Computed values

## Na2Li2TaNb3O12 [R3]
MACE-MPA-0 (machine-learned potential) results
C44: 38.21 GPa
maximum zone-centre vibrational frequency of the computational cell: 894.1 cm⁻¹
enthalpy of mixing ΔH_mix from the R3 end members NaLiTa₂O₆ and NaLiNb₂O₆: -0.537 meV per atom
isotropic Poisson ratio (VRH): 0.281
aggregate compressional wave velocity V_P: 5.613 km/s
transverse elastic wave velocity in the polycrystal: 3.100 km/s

## InGa2As3 [I-4m2]
GGA-PBE results
remark: doubtful
C44: 41.11 GPa
isotropic Poisson ratio (VRH): 0.271
aggregate compressional wave velocity V_P: 4.312 km/s
transverse elastic wave velocity in the polycrystal: 2.417 km/s
Debye characteristic temperature from elastic data: 271.7 K

## MgCd3S2Te2 [R3m]
GGA-PBEsol results
C44: 12.10 GPa
isotropic Poisson ratio (VRH): 0.363
aggregate compressional wave velocity V_P: 3.690 km/s
transverse elastic wave velocity in the polycrystal: 1.712 km/s
Debye characteristic temperature from elastic data: 187.1 K

## alpha-lithium aluminium oxide [No. 166]
GGA-PBE results
C44: 57.65 GPa

## MgHg₂ZnTe₄ [No. 82]
PBE+D3(BJ) results
C44: 16.75 GPa
maximum zone-centre vibrational frequency of the computational cell: 266.5 cm⁻¹

## Y2O3 [R-3c]
r²SCAN results
C44: 68.28 GPa
isotropic Poisson ratio (VRH): 0.304
aggregate compressional wave velocity V_P: 6.786 km/s
transverse elastic wave velocity in the polycrystal: 3.602 km/s
Debye characteristic temperature from elastic data: 490.7 K
measured: Y2O3 (Ia-3): Poisson's ratio = 0.299 (polycrystal, 99.7% dense, ultrasonic), longitudinal speed of sound = 6.876 km/s (polycrystal, 99.99% dense, ultrasonic pulse-echo), transverse speed of sound = 3.67 km/s (polycrystal, 99.99% dense, ultrasonic pulse-echo); Y2O3 (cubic, Ia-3): Debye temperature = 487.1 K (polycrystal, 298 K, from elastic constants, resonance)

## CoAg₂Cu [No. 99]
MACE-MPA-0 (machine-learned potential) results
C44: 55.75 GPa
isotropic Poisson ratio (VRH): 0.337
aggregate compressional wave velocity V_P: 4.137 km/s
transverse elastic wave velocity in the polycrystal: 2.053 km/s
Debye characteristic temperature from elastic data: 279.3 K

## Fe₂CoNi [No. 123]
EAM (force field) results
C44: 116.1 GPa

## Li₃Cl₂Br [No. 139]
PBEsol+D3(BJ) results
C44: 24.88 GPa
isotropic Poisson ratio (VRH): 0.217
aggregate compressional wave velocity V_P: 4.979 km/s
transverse elastic wave velocity in the polycrystal: 2.992 km/s
Debye characteristic temperature from elastic data: 386.1 K

## Al2NP [R3m]
GGA-PBE results
C44: 53.17 GPa
isotropic Poisson ratio (VRH): 0.294
calculated Vickers hardness (empirical relation): 7.898 GPa
aggregate compressional wave velocity V_P: 8.183 km/s
transverse elastic wave velocity in the polycrystal: 4.421 km/s
Debye characteristic temperature from elastic data: 591.1 K

## TiMo3N4 [P63/mmc]
MACE-MPA-0 (machine-learned potential) results
C44: 159.4 GPa

## Li7Ag2N3 [R-3m]
GGA-PBE results
C44: 23.22 GPa

## Pb5SeTe4 [R-3m]
MACE-MPA-0 (machine-learned potential) results
C44: 30.60 GPa
isotropic Poisson ratio (VRH): 0.275
aggregate compressional wave velocity V_P: 2.922 km/s
transverse elastic wave velocity in the polycrystal: 1.628 km/s
Debye characteristic temperature from elastic data: 166.0 K

## In5AsSb4 [I-4m2]
GGA-PBE results
C44: 25.88 GPa
isotropic Poisson ratio (VRH): 0.279
calculated Vickers hardness (empirical relation): 3.010 GPa
aggregate compressional wave velocity V_P: 3.480 km/s
transverse elastic wave velocity in the polycrystal: 1.926 km/s
Debye characteristic temperature from elastic data: 195.1 K

## RbBa₂PCl₂ [No. 187]
PET-OMAD-S (machine-learned potential) results
C44: 12.72 GPa

## MgTiNi2Bi2 [R3m]
GGA-PBEsol results
C44: 53.70 GPa